MnCoZn6 (#225) was studied in MACE-MPA-0 (machine-learned potential), where its polycrystalline longitudinal sound velocity equals 4.568 km/s, its aggregate shear-wave velocity V_S equals 2.425 km/s and its elastic-constant Debye temperature T_D equals 338.8 K. rutile TiO2 (P42/mnm) was studied in SevenNet-l3i5 (machine-learned potential), where its volume per atom equals 11 Å3/atom. Measurements on it find a volume of 10.39 Å³/atom (300 K, diffraction). Within AM05, MoMnAs (#215) (remark: doubtful: it includes the strain energy of another functional's geometry) is found to have an E_f of 0.0 eV per atom. Within vdW-DF2, Nb6Pd7 (R-3m) (remark: doubtful: it includes the strain energy of another functional's geometry) is found to have an E_f of 0.0 eV per atom. Within HSE06 hybrid DFT, La2AsSe (#15) (remark: doubtful: it includes the strain energy of another functional's geometry) is found to have an E_f of -2.1 eV per atom. Hg4Be3Se2Te5 (#160) was studied in PET-OMAD-S (machine-learned potential) (remark: without LO-TO splitting), where its highest optical phonon frequency at Γ equals 510 cm^-1. Within rVV10, C12Cl8AuN5O3 (C2) is found to have a d_avg (Cl site to first-shell neighbours) of 1.710 Å. Within r2SCAN meta-GGA, Au4Hf2Se5S (#6) (remark: doubtful: so small a gap may close between the k-points) is found to have a calculated band gap of 0.1 eV. Within SOGGA, VCr2Mn3 (P4/mmm) (+1.12% shear strain between [001] and [110]) is found to have a calculated band gap of 0.0 eV. Within PBEsol+D3(BJ), KLiTlBi (#160) (remark: doubtful: it relaxed to a cell whose proportions differ from the given one's by over 8%) is found to have a bulk modulus of 22 GPa. LaFe4Al8 (#139) (biaxially strained by -0.75% in the (001) plane) was studied in DFT (PBEsol), where its perpendicular strain ε_⊥ along the (001) normal equals 0.292 %. KNCO (#160) was studied in optB88-vdW, where its frequency of the lowest Γ-point optical mode (negative values denote imaginary frequencies) equals 144.5 cm^-1. Ta2GaC MAX phase (#194) (biaxially strained by -2% in the (0001) plane) was studied in BLYP, where its mean density of states in a window of roughly ±0.2 eV centred on E_F equals 0.413 states/eV per atom, its E_strained − E_unstrained equals 9.258 meV per atom and its average in-plane normal stress (+ tensile, − compressive) equals -5.223 GPa. Within DFT (PBEsol), WPd3Cu2 (#123) (biaxially strained by +2% in the (001) plane) is found to have a volume per atom of 14 Å3/atom. RbAs4N3O6 (P6/mmm) (on the lattice of KAs4N3O6) was studied in DD-r2SCANH, where its calculated E_g (direct) equals 5.638 eV and its median photon energy of the optical transitions equals 10.09 eV. TiNi5 (#65) (biaxially strained by -1.5% in the (001) plane) was studied in r2SCAN+rVV10, where its volume per atom equals 11 Å3/atom.